Simulation summary

Cu2SnGeO4 (P-3m1) by r²SCAN => density of electronic states g(E) within roughly 0.2 eV on either side of the Fermi level 0.329 states/eV per atom
MnCoPdNi (Pmmm) by GGA-PBEsol => magnetic moment per atom 1.4 Bohr magnetons per atom
Cu₆GaSi (Pmm2) by PET-OMAD-S (machine-learned potential) => shear modulus (VRH average) 51.36 GPa, isotropic Young's modulus in the Voigt–Reuss–Hill (VRH) scheme 137.0 GPa, Poisson's ratio (Voigt–Reuss–Hill average) 0.334, polycrystalline longitudinal sound velocity 4.935 km/s, S-wave velocity of the polycrystalline material 2.464 km/s, Debye temperature derived from elastic moduli 361.9 K
ordered Ge₀.₈Sn₀.₂S₀.₆Te₀.₄ (I4mm) by r²SCAN => V/N 26 Å3/atom
TiNbN2 (P4/mmm), -0.5% uniaxial strain along [001] by GGA-PBEsol => lattice constant a 3.044 Å, lattice parameter c 4.274 Å, density 7.079 g/cm³, mean NN distance 2.137 Å, smallest first-neighbour distance of niobium 2.137 Å, longest Nb bond length in the first coordination shell 2.152 Å
As2Sb2SeTe5 (Pm) by PBE+D3(BJ) => V/N 28 Å3/atom
Sn2SSe (P3m1), on the lattice of Pb2SSe by WC => density of electronic states g(E) within roughly 0.2 eV on either side of the Fermi level 0.094 states/eV per atom
HfSSe, nanosheet, constrained to the MoSSe lattice by GGA-PBEsol => softest optical mode frequency at q = 0 (negative if unstable) -51.49 cm^-1
CaGeMoO₆ (P312) by PET-MAD-S 1.6 (machine-learned potential) => elastic constant C44 42.13 GPa, Poisson's ratio (Voigt–Reuss–Hill average) 0.312, polycrystalline longitudinal sound velocity 6.303 km/s, S-wave velocity of the polycrystalline material 3.297 km/s, Debye temperature derived from elastic moduli 475.9 K
Ba₂ScTaO₆ (P4/mmm), biaxially strained by +1.5% in the (110) plane by PET-OMat-S (machine-learned potential) => strain-induced change in total energy 5.445 meV atom⁻¹, average in-plane normal stress (+ tensile, − compressive) 3.930 GPa
KSr₂AsCl₂ (P-6m2) by PET-MAD-S 1.6 (machine-learned potential) => bulk modulus 26 GPa
HfSn₃Se₈ (Pmmm) by SevenNet-l3i5 (machine-learned potential) (remark: doubtful: it relaxed to a cell whose proportions differ from the given one's by over 8%) => bulk modulus 46 GPa
L10 NiFe (P4/mmm), -0.5% biaxial strain in the (001) plane by r²SCAN => density of electronic states g(E) within roughly 0.2 eV on either side of the Fermi level 0.580 states/eV per atom, average Fermi velocity 5.402 10⁵ m/s, spin polarization near E_F -55.94 %, maximum local spin moment 2.902 μB, strain-induced change in total energy 0.376 meV atom⁻¹, average in-plane normal stress (+ tensile, − compressive) -1.523 GPa [experiment: unstrained NiFe (alloy, Fm-3m): ordered moment = 2.6 μB (for Fe, neutron diffuse scattering)]
Pt2Ni2GeSi3 (Pm) by GGA-PBEsol => calculated band-gap energy 0.0 eV
ordered Hf₀.₅Ti₀.₅S₂ (P-3m1), under biaxial strain of +2% in the (0001) plane, other dimensions fixed by rev-vdW-DF2 => strain-induced change in total energy 8.033 meV atom⁻¹, average in-plane normal stress (+ tensile, − compressive) 3.202 GPa
PbSnS2 (R-3m) by rev-vdW-DF2 => relative energy vs. the C2/m polymorph -0.07 meV atom⁻¹